Simulation summary

At the r2SCAN+rVV10 level, SrZn₂O₃ (strontium zinc oxide) [Cmc2₁] shows a net magnetic moment μ of 0.00 μB/atom. According to DFT-r2SCAN, ScInSe₂ (scandium indium selenide) [R3̄m] has a net magnetic moment μ of 0.00 μB/atom. At the DFT-HSE06 level, trimagnesium diphosphide [P3̄m1] shows a net magnetic moment μ of 0.00 μB/atom. At the r2SCAN+rVV10 level, CsAlS3 [P21/c] shows a cell volume per atom of 27.9 A^3/atom. At the DFT-r2SCAN level, the (011) surface plane of NbPtSi (niobium platinum silicide) [Pnma] shows a work function of 3.88 eV. At the r2SCAN, harmonic level, Ni25Si9 [P-3] shows a lowest optical phonon frequency ω_opt(Γ) in r2SCAN (< 0 if imaginary) of -40 cm^-1, a highest optical phonon frequency at the Gamma point calculated with r2SCAN without LO/TO splitting of 428 cm^-1, a softest cell-doubling zone-boundary phonon in r2SCAN (imaginary frequencies given as negative) of -25 cm^-1, a largest imaginary phonon frequency (r2SCAN, given as negative, 0 if none) of -40 cm^-1 and a max. phonon freq. (r2SCAN) of 428 cm^-1. At the DFT-r2SCAN level, intermetallic AcIr₂ [Fd3̄m] shows an elastic shear modulus of 61 GPa and a modulus of elasticity of 163 GPa. At the r2SCAN with the RPA's correction level, a neutral indium vacancy (VIn) in AuCu3-type YIn₃ [Pm3̄m] shows a formation energy of a neutral vacancy of the highest-electronegativity element, including the random phase approximation correction of 0.99 eV. At the DFT-r2SCAN level, Sr₂GeSe₄ [Pnma] shows a cell volume per atom of 32.9 A^3/atom. When Sr2GeSe4 (Ama2) is measured, the volume is 28.70 Å³/atom (diffraction). At the DFT-r2SCAN level, Y5Si6 [Cmmm] shows an elastic shear modulus of 67 GPa and a modulus of elasticity of 163 GPa. According to DFT-HSE06, PSe₂ [C2] has a calculated minimum vertical gap between the valence and conduction bands of 1.97 eV. According to DFT-r2SCAN, Na₃W₄O₁₂ (sodium tungsten oxide) [Im3̄] has a density of 7.33 g/cm3, an energy relative to the most stable decomposition products of -2 meV/atom, an E_coh per atom of 5.97 eV/atom and a D(EF) of 0.17 per eV per atom.